DFT results

At the DFT (PBEsol) level, Al8C3Si3 (Cm) shows a density of states within about 0.4 eV of the Fermi energy of 0.194 states/eV per atom.
At the RPBE level, neutral Si on the Ge site (Si$_{\mathrm{Ge}}$) in GeSi$_{2}$ (C2/m) (supercell size: 36 atoms) shows a calculated max. energy gap near E$_{F}$ of 0.678 eV and a calculated occupied-unoccupied gap of 0.678 eV.
At the r2SCAN meta-GGA level, cubic perovskite SrZrO$_{3}$ shows a calculated bandgap energy of 3.90 eV.
According to r²SCAN+rVV10, the (110) surface of eta-AuSn4 (Ccce) (11.5 Å film) (remark: doubtful) has a density of states within about 0.2 eV of the Fermi energy of 0.390 states/eV per atom.
At the r2SCAN meta-GGA level, NbMnGe (P$\bar{6}$2m) (remark: doubtful: it includes the strain energy of another functional's geometry) shows a formation energy from the elements of -0.31 eV per atom.
At the DFT (PBEsol) level, Mo on the Co site (Mo$_{\mathrm{Co}}$) in ZrCo$_{2}$ (Fd$\bar{3}$m) (6.25% Mo substitution) shows a unit-cell parameter a of 6.862 Å, an avg. dopant–NN distance (6 neighbors) of 2.435 Å and a ΔV$_{atom}$/V$_{atom}$ of 2.375 %.
According to PET-OMat-S (machine-learned potential), Nb$_{2}$AsP (Imm2) (remark: without LO-TO splitting) has a highest optical phonon frequency at Γ of 358 cm^-1.
At the PW91 level, a (111)-oriented CaSr$_{3}$ surface (Pm$\bar{3}$m) (thickness t = 10.2 Å) shows a surface formation energy of 0.50 J m⁻².
When unstrained GeTe (rhombohedral, R3m) is measured, a = 4.17, c = 10.71 Å. According to DFT (PBEsol), alpha-GeTe (R3m) (under -1.5% of biaxial strain in the (0001) plane) has a unit-cell parameter a of 4.100 Å and a c of 10.56 Å.
At the revPBE level, a (100)-oriented Pt$_{2}$GeSi surface (Pmn2$_{1}$) (thickness t = 5.4 Å) (remark: doubtful: it includes the strain energy of another functional's geometry) shows a surface formation energy of 1.23 J m⁻².
According to HSE06 hybrid DFT, Ag on the Ru site (Ag$_{\mathrm{Ru}}$) in RuAl$_{2}$ (I4/mmm) ((001)-oriented, in-plane biaxial strain of -0.5%, 1 of 9 sites doped) has a calculated occupied-unoccupied gap of 0.000 eV.
At the MACE-MPA-0 (machine-learned potential) level, BaSrZr$_{2}$O$_{6}$ (Imm2) shows a formation energy from the elements of -3.38 eV per atom.
At the DFT-LDA level, 3R-NbSe$_{2}$ (remark: doubtful: it includes the strain energy of another functional's geometry) shows a formation energy from the elements of -0.91 eV per atom.
According to PET-OMat-S (machine-learned potential), Al on the Sn site (Al$_{\mathrm{Sn}}$) in rock-salt SnP (1/16 substitution) has an energy of substitution of -0.41 eV.
According to WC, a (110)-oriented α-CsCl surface (Pm$\bar{3}$m) (thickness t = 14.4 Å) (remark: doubtful: it includes the strain energy of another functional's geometry) has a surface formation energy of 0.16 J m⁻².
According to DFT (PBEsol), a (10$\bar{1}$0)-oriented BiPd surface (P6$_{3}$/mmc) (thickness t = 3.7 Å) has a mean NN distance of 2.749 Å, a slab thickness d between the centres of the outermost atoms of 2.050 Å and a shortest nearest-neighbor distance of 2.749 Å.
At the r2SCAN meta-GGA level, the (100) surface of YbBiSb (Amm2) (11.4 Å film) (remark: doubtful) shows a density of states within about 0.2 eV of the Fermi energy of 1.050 states/eV per atom.
According to DFT (PBE), Zr on the Hf site (Zr$_{\mathrm{Hf}}$) in HfTiH$_{4}$ (R$\bar{3}$m) (25% Zr substitution) has a density of states within about 0.4 eV of the Fermi energy of 0.396 states/eV per atom.
At the HSE06 hybrid DFT level, Cu on the Pt site (Cu$_{\mathrm{Pt}}$) in Cs$_{2}$PtC$_{2}$ (P$\bar{3}$m1) (1/6 substitution) shows a calculated max. energy gap near E$_{F}$ of 1.625 eV and a calculated occupied-unoccupied gap of 0.000 eV.
At the revPBE level, a neutral La vacancy (V$_{\mathrm{La}}$) in LaRh$_{3}$B$_{2}$ (P6/mmm) (vs. pure elements, 36 atoms/cell) (remark: doubtful: it includes the strain energy of another functional's geometry) shows a formation enthalpy of 2.14 eV.
According to DFT-LDA, GaAlP2 (P-4m2) has an atomic volume of 20.1 Å³/atom.
According to DFT-LDA, a (001)-oriented Sr$_{2}$CuO$_{4}$ surface (I4/mmm) (thickness t = 12.1 Å) has a mean NN distance of 2.062 Å, a slab thickness d between the centres of the outermost atoms of 9.829 Å and a shortest nearest-neighbor distance of 1.895 Å.
At the DFT (PBEsol) level, a (11$\bar{2}$0)-oriented MgGeN$_{2}$ surface (P3m1) (thickness t = 9.6 Å) shows an IP of 4.84 eV.
In the lab, bulk Mn (P4132) shows a band gap of 0 eV (a metal, no gap). According to r2SCAN meta-GGA, the (311) surface of Mn (Fm-3m) (13.6 Å film) (remark: doubtful) has a calculated bandgap energy of 0.00 eV.